When TiSn$_{3}$SSe$_{7}$ in P3m1 (+0.75% biaxial strain in the (0001) plane) is calculated with r²SCAN+D3(BJ), the volume per atom is 25.1 Å³ per atom.
We ran DFT (r2SCAN) on AgAuIn$_{4}$ in Amm2 and found that its volume per atom is 23.1 Å³ per atom.
In the lab, ZrO2 (P42/nmc) shows a volume of 11.16 Å³/atom (diffraction). When tetragonal zirconium oxide is calculated with rigid-ion Morse (force field) (remark: doubtful), the volume per atom is 11.0 Å³ per atom.
We ran EAM (force field) on MoAu$_{5}$ in P$\bar{6}$2m (+2% biaxial strain in the (0001) plane) and found that its volume per atom is 17.5 Å³ per atom.
We ran rev-vdW-DF2 on NbSe3 in P21/m and found that its volume per atom is 21.4 Å³ per atom.
When LaIrCoO$_{6}$ in P312 (at 2 GPa) is calculated with DFT (PBEsol), the volume per atom is 12.4 Å³ per atom.
We ran hybrid DFT (HSE06) on MoMnAs in P$\bar{4}$3m (+0.75% uniaxial strain along [110]) and found that its volume per atom is 15.0 Å³ per atom.
We ran DFT (PBEsol) on Pd$_{2}$Au$_{8}$InSn in P$\bar{1}$ (-1.5% biaxial strain in the (001) plane) and found that its volume per atom is 17.1 Å³ per atom.
When ordered Mg$_{0.5}$Cd$_{0.5}$Te in Pmn2$_{1}$ is calculated with SevenNet-0+D3(BJ) (machine-learned potential), the volume per atom is 33.8 Å³ per atom.
When Ta$_{5}$Nb in P$\bar{3}$m1 (+0.75% uniaxial strain along [0001]) is calculated with DFT (r2SCAN), the volume per atom is 18.1 Å³ per atom.
We ran PET-OMat-S (machine-learned potential) on Os8Al in I4/mmm and found that its volume per atom is 14.7 Å³ per atom.
We ran DFT (r2SCAN) on K$_{5}$LiSbAs in R3m and found that its volume per atom is 35.1 Å³ per atom.